DFT results

formula, space group, system, functional, remark, result, measured
NbTa2Ti3C6 (100), #12, 14.0 Å thin film, GGA-PBEsol, -, DOS within ~0.2 eV of EF 0.370 states/eV per atom, -
3R-moly disulfide, -, "free-standing 2D crystal, N = 4 layers", PBE+D3(BJ), -, nearest-neighbor distance averaged over all atoms 2.400 angstrom; height difference Δz between the highest and lowest atoms 21.16 angstrom; average interlayer spacing 6.010 angstrom, -
SiGeCO2, #20, -, PBE+D3(BJ), -, arithmetic mean of the Voigt and Reuss shear moduli 56.31 GPa; Hill-averaged Young's modulus 132.7 GPa; Γ-point frequency of the computational cell's topmost phonon branch 896.5 cm-1; ΔH_mix relative to Ge2CO2 (I-4m2) and Si2CO2 (I-4m2) -9.991 meV/atom; Voigt-Reuss-Hill Poisson ratio ν_VRH 0.178, -
zirconium ruthenium phosphide, #157, "neutral phosphorus antisite on the ruthenium site (P_Ru), 27-atom supercell, referenced to the pure elements", r²SCAN, -, defect formation energy 1.31 eV, -
NiPtTe2, #160, "neutral platinum monovacancy (V_Pt), biaxially strained by +1.5% in the (0001) plane, supercell of 28 atoms, pure-element chemical potentials", GGA-PBE, doubtful: it includes the strain energy of another functional's geometry, defect formation energy 0.98 eV, -
InSbTe3, R3m, "sheet, 2 layers", PBEsol+D3(BJ), doubtful, E_vac − EF 5.11 eV, -
Al3In2P5 (100), #44, 8.0 Å thin film, r²SCAN, -, calculated band gap Eg 1.88 eV, -
molybdenum mononitride, #194, "neutral nitrogen self-interstitial (N_i), supercell of 32 atoms, under nitrogen-rich conditions", RPBE, doubtful: it includes the strain energy of another functional's geometry, defect formation energy 4.62 eV, -
GeSi4C4Sn, P3m1, "N substituting for C (site 1 of 4), 1 in 12", GGA-PBE, -, ΔE_sub 0.28 eV, -
rutile-type iridium(IV) oxide, -, "neutral oxygen monovacancy (V_O), 24 atoms per supercell", r²SCAN, -, average outward displacement of the defect's nearest neighbors -0.131 angstrom; maximum host-atom displacement 0.206 angstrom, -
ZrHf2S2Se4, -, free-standing 2D crystal, GGA-PBE, -, EA 5.08 eV, -
hexagonal lanthanum trichloride (0001), -, 8.8 Å thin film, HSE06, -, calculated band gap Eg 5.81 eV, "bulk LaCl3 (P63/m): optical gap = 6.53 eV (10 K, luminescence excitation spectrum)"
FeCuI4, #10, "free-standing 2D crystal, N = 2 layers", LDA, -, DOS within ~0.2 eV of EF 1.060 states/eV per atom; spin polarization around the Fermi energy -36.40 %; maximum site-projected spin moment 3.453 μB, -
NbTaAsP, #44, -, GGA-PBE, -, enthalpy of formation -0.81 eV per atom, -
LuGaAl2O6, R3, -, mBJ, doubtful, hole effective mass (harmonic mean over directions) 3.304 mₑ, -
Ge2CO2, I-4m2, "sheet, 1 layer", PBE0@PBE, -, calculated band gap Eg 3.86 eV, -
NbTaC2, -, "thin film exposing the (10-10) face, thickness ~8 Å, Ge replacing the outermost C atoms", GGA-PBEsol, -, nearest-neighbor distance averaged over all atoms 2.262 angstrom; height difference Δz between the highest and lowest atoms 8.632 angstrom; distance from a substituted site to the nearest host atom in the film 2.711 angstrom, -
Cd3SeTe2, Imm2, "(100) surface, 4.5 Å film", HSE06@PBE, -, calculated direct band gap 2.708 eV, -
FeMn (101), #123, 11.9 Å thin film, WC, doubtful, E_vac − EF 4.92 eV, -
GaAlSbBi, R3m, -, GGA-PBE, -, bulk modulus 41 GPa, -
BiScSb2Se3Te3, #6, -, SevenNet-0 (machine-learned potential), -, arithmetic mean of the Voigt and Reuss shear moduli 5.48 GPa; Hill-averaged Young's modulus 14.22 GPa; Γ-point frequency of the computational cell's topmost phonon branch 193.8 cm-1; ΔH_mix relative to Bi2Sb2Se3Te3 (Pm) and Sc2Sb2Se3Te3 (Pm) -1.135 meV/atom; Voigt-Reuss-Hill Poisson ratio ν_VRH 0.299; polycrystalline longitudinal elastic wave velocity vl 1.813 km s⁻¹, -
In3PSb2, #156, -, GGA-PBEsol, -, C33 90.80 GPa; C44 20.01 GPa; Voigt-Reuss-Hill Poisson ratio ν_VRH 0.301; empirically predicted hardness HV 3.342 GPa, -
LiInSe2, Pna21, "(010) surface, 4.3 Å film", r2SCAN+rVV10, -, EA 3.85 eV, -
W2SSe3, #31, "neutral selenium monovacancy (V_Se) (site 2 of 3), 24 atoms per supercell", r2SCAN+D3(BJ), -, average outward displacement of the defect's nearest neighbors -0.080 angstrom; maximum host-atom displacement 0.132 angstrom, -